Experimentally, TiAs (P63/mmc) has a = 3.64, c = 12.06 Å (powder).
Q: What does DFT-r2SCAN give for TiAs (P63/mmc)?
A: The lattice constant a is 3.641 Å and the lattice constant c is 12.036 Å.

Task: estimate the r2SCAN+rVV10 result for gallium- and chlorine-doped TiO2 anatase (1 Ga in place of titanium and 1 Cl in place of oxygen in 8 formula units) (most favorable arrangement found, P1 symmetry, no external stress, a ≤ b in the ideal anatase frame) (remark: not checked against measurements).
Answer: lattice constant a 3.689 Å, lattice constant b 4.268 Å, lattice constant c 9.328 Å, volume per formula unit 36.71 Å³ and largest deviation of a cell angle from 90° 0.2 degrees

Task: estimate the DFT-PBEsol result for cubic rocksalt (B1) GaN with zinc and tantalum substituting 4.17% and 2.08% of the cations, respectively (zero stress, one Ga45Zn2TaN48 special quasirandom structure (SQS)) (remark: not checked against measurements).
Answer: lattice constant a 4.232 Å

Q: What does DFT-PBEsol give for the noncentrosymmetric orthorhombic Pca2₁ polymorph of ZrO2 (-2% biaxial strain in the (101) plane of the film) (remark: not checked against measurements)?
A: The lattice constant a is 5.257 Å, the lattice constant b is 4.950 Å and the lattice constant c is 5.065 Å.

Task: estimate the r2SCAN+rVV10 result for cubic rocksalt (B1) AlN with magnesium and titanium substituting 16.7% and 16.7% of the cations, respectively (zero stress, one Al32Mg8Ti8N48 special quasirandom structure (SQS)) (remark: not checked against measurements).
Answer: lattice constant a 4.117 Å

Task: estimate the DFT-PBEsol result for lanthanum-doped wurtzite Al0.75Sc0.25N (4.17% of cation sites) (zero stress, one Al34Sc12La2N48 special quasirandom structure (SQS)) (remark: not checked against measurements).
Answer: lattice constant a 3.257 Å and lattice constant c 5.051 Å

Task: estimate the DFT (LDA) result for lutetium-doped wurtzite AlN (25% of cation sites) (zero stress, one Al36Lu12N48 special quasirandom structure (SQS)) (remark: not checked against measurements).
Answer: lattice constant a 3.239 Å and lattice constant c 5.028 Å

Q: What does r2SCAN+rVV10 give for layered hexagonal phase of Al0.83Sc0.17N with an indium cation fraction of 12.5%, constrained to stay flat (zero stress, one Al34Sc8In6N48 special quasirandom structure (SQS)) (remark: not checked against measurements)?
A: The lattice constant a is 3.412 Å and the lattice constant c is 4.331 Å.

Experiment gives Ca3Al2Si2 (Immm) a = 4, b = 4.576, c = 18.24 Å (diffraction, on the paper's own axes).
Q: What does DFT-r2SCAN give for Ca3Al2Si2 (Immm) (axes a < b < c)?
A: The lattice constant a is 4.083 Å, the lattice constant b is 4.546 Å and the lattice constant c is 18.454 Å.

Task: estimate the r2SCAN+rVV10 result for Y-doped wurtzite AlN with Y on 8.33% of cation sites, filling adjacent (0001) planes one after another (no external stress, supercell composition Al44Y4N48) (remark: not checked against measurements).
Answer: lattice constant a 3.159 Å and lattice constant c 5.052 Å

Q: What does DFT-HSE06 give for Te-doped polar orthorhombic HfO2 (Pca2₁) with Te on 12.5% of cation sites (zero stress, one Hf28Te4O64 special quasirandom structure (SQS)) (remark: not checked against measurements)?
A: The lattice constant a is 5.301 Å, the lattice constant b is 5.067 Å and the lattice constant c is 5.077 Å.

Task: estimate the DFT-r2SCAN result for layered hexagonal phase of AlN with an erbium cation fraction of 50%, constrained to stay flat (zero stress, one Al24Er24N48 special quasirandom structure (SQS)) (remark: not checked against measurements).
Answer: lattice constant a 3.625 Å and lattice constant c 4.667 Å

Q: What does DFT-r2SCAN give for vacancy-compensated Mn-doped Pca2₁ ZrO2, Mn on 9.38% of cation sites and vacancies on 4.69% of O sites (zero stress, one Zr29Mn3O61 special quasirandom structure (SQS)) (remark: not checked against measurements; a more distorted form of the stress-free polar phase is lower)?
A: The lattice constant a is 5.238 Å, the lattice constant b is 5.096 Å and the lattice constant c is 5.106 Å.

Q: What does r2SCAN+rVV10 give for perovskite-type SrTiO3 incorporating 1 Sc on the Ti sublattice and 1 H in the interstices per 4 formula units (lowest-energy configuration found, zero stress, space group P1, pseudocubic axes with a ≤ b ≤ c) (remark: not checked against measurements)?
A: The lattice constant a is 3.860 Å, the lattice constant b is 3.940 Å, the lattice constant c is 4.059 Å, the volume per formula unit is 61.72 Å³, the mean bond angle at the anions that join octahedra is 166.9 degrees and the largest deviation of a cell angle from 90° is 0.1 degrees.

Q: What does DFT-PBEsol give for magnesium-doped wurtzite ZnO (50% of cation sites) ((0001) film, equibiaxial strain +2%, one SQS realization, cell contents Zn24Mg24O48) (remark: not checked against measurements)?
A: The lattice constant a is 3.320 Å and the lattice constant c is 5.022 Å.

Task: estimate the DFT-r2SCAN result for gadolinium-doped wurtzite GaN (33.3% of cation sites) ((0001) film, equibiaxial strain +2%, one SQS realization, cell contents Ga32Gd16N48) (remark: not checked against measurements).
Answer: lattice constant a 3.481 Å and lattice constant c 5.264 Å

Task: estimate the r2SCAN+rVV10 result for rutile TiO2 ((100) film at +0.5% biaxial strain, space group Pnnm, the ideal rutile cell's axes) (remark: not checked against measurements).
Answer: lattice constant a 4.555 Å, lattice constant b 4.607 Å, lattice constant c 2.965 Å and volume per formula unit 31.11 Å³

Task: estimate the DFT-r2SCAN result for polar orthorhombic (Pca21) HfO2 with Y on 6.25% of the cation sites and Ta on 6.25% of the cation sites ((001) film, equibiaxial strain 0%, one SQS realization, cell contents Hf28Y2Ta2O64) (remark: not checked against measurements).
Answer: lattice constant a 5.255 Å, lattice constant b 5.042 Å and lattice constant c 5.071 Å

Q: What does DFT-r2SCAN give for magnesium-doped wurtzite ZnO (4.17% of cation sites) (zero stress, one Zn46Mg2O48 special quasirandom structure (SQS)) (remark: not checked against measurements)?
A: The lattice constant a is 3.237 Å and the lattice constant c is 5.209 Å.

Experiment gives PtSi (Pnma) a = 5.577, b = 3.587, c = 5.916 Å (diffraction, on the paper's own axes).
Task: estimate the RPBE result for MnP-type PtSi (remark: the lattice has imaginary phonons at 295 K in one or more functionals).
Answer: lattice constant a 5.6894 Å, lattice constant b 3.6476 Å and lattice constant c 6.0218 Å

Q: What does r2SCAN+rVV10 give for polar orthorhombic (Pca21) HfO2 with Gd on 12.5% of the cation sites and Ta on 12.5% of the cation sites (zero stress, one Hf24Gd4Ta4O64 special quasirandom structure (SQS)) (remark: not checked against measurements)?
A: The lattice constant a is 5.257 Å, the lattice constant b is 5.054 Å and the lattice constant c is 5.079 Å.

Task: estimate the r2SCAN+rVV10 result for the Sr4Ti3O10 member of the Ruddlesden-Popper homologous series ((001) film at -2% biaxial strain, space group Cmce, the ideal Ruddlesden-Popper cell's axes a ≤ b) (remark: not checked against measurements).
Answer: lattice constant a 3.815 Å, lattice constant b 3.815 Å, lattice constant c 28.521 Å, volume per formula unit 207.60 Å³ and mean bond angle at the anions that join octahedra 172.9 degrees

Task: estimate the DFT-PBEsol result for lutetium-doped wurtzite GaN (8.33% of cation sites) ((0001) film, equibiaxial strain -1%, one SQS realization, cell contents Ga44Lu4N48) (remark: not checked against measurements).
Answer: lattice constant a 3.193 Å and lattice constant c 5.248 Å

Task: estimate the DFT-PBEsol result for rutile-structured TiO2 with Ti-site Zr substitution (1 in 8 f.u.) (monoclinic Cm structure, (110) film constrained to the MoO2 lattice, directions refer to the ideal rutile cell, taking a ≤ b) (remark: not checked against measurements; for one orientation of the dopants).
Answer: lattice constant a 4.785 Å, lattice constant b 4.785 Å, lattice constant c 2.773 Å, volume per formula unit 31.72 Å³ and largest deviation of a cell angle from 90° 2.3 degrees

In experiments on CuLi2P (P63/mmc), a = 4.048, c = 7.709 Å (150 K, diffraction).
Task: estimate the DFT-r2SCAN result for CuLi2P (P63/mmc).
Answer: lattice constant a 3.996 Å and lattice constant c 7.734 Å

Task: estimate the DFT (LDA) result for a (001) superlattice of rutile TiO2 and SiO2 (3 and 3 cation planes in turn, stress-free, space group Amm2, the ideal rutile cell's axes a ≤ b) (remark: not checked against measurements).
Answer: lattice constant a 4.337 Å, lattice constant b 4.337 Å, lattice constant c 2.832 Å, volume per formula unit 26.64 Å³ and largest deviation of a cell angle from 90° 0.4 degrees

Task: estimate the r2SCAN+rVV10 result for SrTiO3 perovskite ((001) film at +3% biaxial strain, space group Ima2, pseudocubic axes a ≤ b) (remark: not checked against measurements).
Answer: lattice constant a 4.014 Å, lattice constant b 4.014 Å, lattice constant c 3.816 Å, volume per formula unit 61.50 Å³ and mean bond angle at the anions that join octahedra 167.8 degrees

Task: estimate the r2SCAN+rVV10 result for scandium-doped wurtzite AlN (41.7% of cation sites) ((0001) film, equibiaxial strain -3%, one SQS realization, cell contents Al28Sc20N48) (remark: not checked against measurements).
Answer: lattice constant a 3.209 Å and lattice constant c 5.184 Å

In experiments on Cd (P63/mmc), a = 2.979, c = 5.619 Å (hexagonal).
Q: What does DFT-r2SCAN give for hcp Cd (P63/mmc)?
A: The lattice constant a is 2.963 Å and the lattice constant c is 5.805 Å.

Task: estimate the DFT-r2SCAN result for Rh2CaGe2 (I4/mmm).
Answer: lattice constant a 4.142 Å and lattice constant c 10.409 Å

Q: What does DFT-PBEsol give for rutile-structured TiO2 with Ti-site Ge substitution (1 in 8 f.u.) ((101) epilayer on RuO2 with no strain relaxation, P-1 structure, axes of the rutile prototype) (remark: not checked against measurements)?
A: The lattice constant a is 4.603 Å, the lattice constant b is 4.466 Å, the lattice constant c is 2.947 Å, the volume per formula unit is 30.29 Å³ and the largest deviation of a cell angle from 90° is 0.7 degrees.

Q: What does DFT-PBEsol give for h-BN-like Al0.67Sc0.33N with 18.8% Ti and 6.25% compensating vacancies on the cation sublattice, constrained to be planar (zero stress, one Al20Sc16Ti9N48 special quasirandom structure (SQS)) (remark: not checked against measurements)?
A: The lattice constant a is 3.471 Å and the lattice constant c is 4.294 Å.